Simulation summary

When Zr2MnCu in P4/mmm is calculated with PBEsol, the volume per atom is 16.2 Å³ per atom.
We ran r2SCAN on KAgLa2Cd2F12 in P-6 and found that its volume per atom is 13.8 Å³ per atom.
When BaMgCu2 in R-3m is calculated with PBEsol, the volume per atom is 23.8 Å³ per atom.
We ran r2SCAN on Hf3Cu5 in P4/mmm and found that its volume per atom is 15.2 Å³ per atom.
When Hf4FeZn in P4/mmm is calculated with HSE06 (remark: doubtful: a missing or small moment may come from starting with too little spin, or none), the volume per atom is 18.8 Å³ per atom.
We ran PBEsol on YScPd2Ga2 in P-3m1 and found that its volume per atom is 18.1 Å³ per atom.
When Sc3Zr in P63/mmc is calculated with r2SCAN, the volume per atom is 24.3 Å³ per atom.
We ran PBEsol on V5CrC4 in Cm and found that its volume per atom is 9.5 Å³ per atom.
We ran rVV10 on BiSF in Pnma and found that its volume per atom is 19.5 Å³ per atom.
We ran r2SCAN on CsRbSn2Bi2 in Cm and found that its volume per atom is 42.7 Å³ per atom.
We ran PET-OMAD-S (machine-learned potential) on Ca3Mg4Y2 in P-3m1 and found that its volume per atom is 29.4 Å³ per atom.
When HfZr3Pt4Pd8 in I4/mmm is calculated with PBEsol, the volume per atom is 15.7 Å³ per atom.
We ran SevenNet-0 (machine-learned potential) on FeRuAl6 in Pmn2_1 and found that its volume per atom is 16.4 Å³ per atom.
We ran LDA on BaSr3Si8 in P-3m1 and found that its volume per atom is 22.8 Å³ per atom.
When Au8Ga2Sb in C2/m is calculated with PBEsol, the volume per atom is 17.8 Å³ per atom.
When K2CdCl4 in C2/m is calculated with r2SCAN, the volume per atom is 27.3 Å³ per atom.
We ran SevenNet-l3i5 (machine-learned potential) on Rb2NaNiF6 in Fm-3m and found that its volume per atom is 15.5 Å³ per atom.
When NiCu2Al in I-4m2 is calculated with MACE-MPA-0 (machine-learned potential), the volume per atom is 12.0 Å³ per atom.
Experimentally, FeNi (P4/mmm) has a volume of 11.49 Å³/atom (diffraction). We ran EAM (force field) on L10 FeNi in P4/mmm and found that its volume per atom is 10.3 Å³ per atom.
We ran r2SCAN on BaSrZrS2Te2 in Cmcm and found that its volume per atom is 31.0 Å³ per atom.
We ran PBEsol on Mn4CoPd2Ni in I4/mmm and found that its volume per atom is 13.1 Å³ per atom.
We ran SevenNet-0 (machine-learned potential) on CuAgSn2Zn2Mn2Se8 in C2 and found that its volume per atom is 26.4 Å³ per atom.
When CdHg5S3Se3 in Cm is calculated with Stillinger-Weber (force field), the volume per atom is 26.5 Å³ per atom.
We ran PET-OMAD-S (machine-learned potential) on RbCsAu4P2 in F222 and found that its volume per atom is 31.2 Å³ per atom.
When InSn in P-6m2 is calculated with r2SCAN, the volume per atom is 26.7 Å³ per atom.
We ran r²SCAN+D3(BJ) on CaC6 in R-3m and found that its volume per atom is 10.2 Å³ per atom.
We ran LAK on Ba2Sr2SeTe3 in Cmmm and found that its volume per atom is 40.5 Å³ per atom.
We ran MACE-MPA-0+D3(BJ) (machine-learned potential) on Ga12Sn3Sb6Te2S in Fmm2 and found that its volume per atom is 28.3 Å³ per atom.
When Ta5Nb4Pt in P4/mmm is calculated with PET-OMat-S (machine-learned potential), the volume per atom is 18.0 Å³ per atom.
We ran HSE06 on Li6Sn2SiF18 in P3 and found that its volume per atom is 11.2 Å³ per atom.
When CsCuCdSeS in C2/m is calculated with HSE06, the volume per atom is 29.6 Å³ per atom.
We ran r2SCAN on Sc2S3 in C2/c and found that its volume per atom is 21.3 Å³ per atom.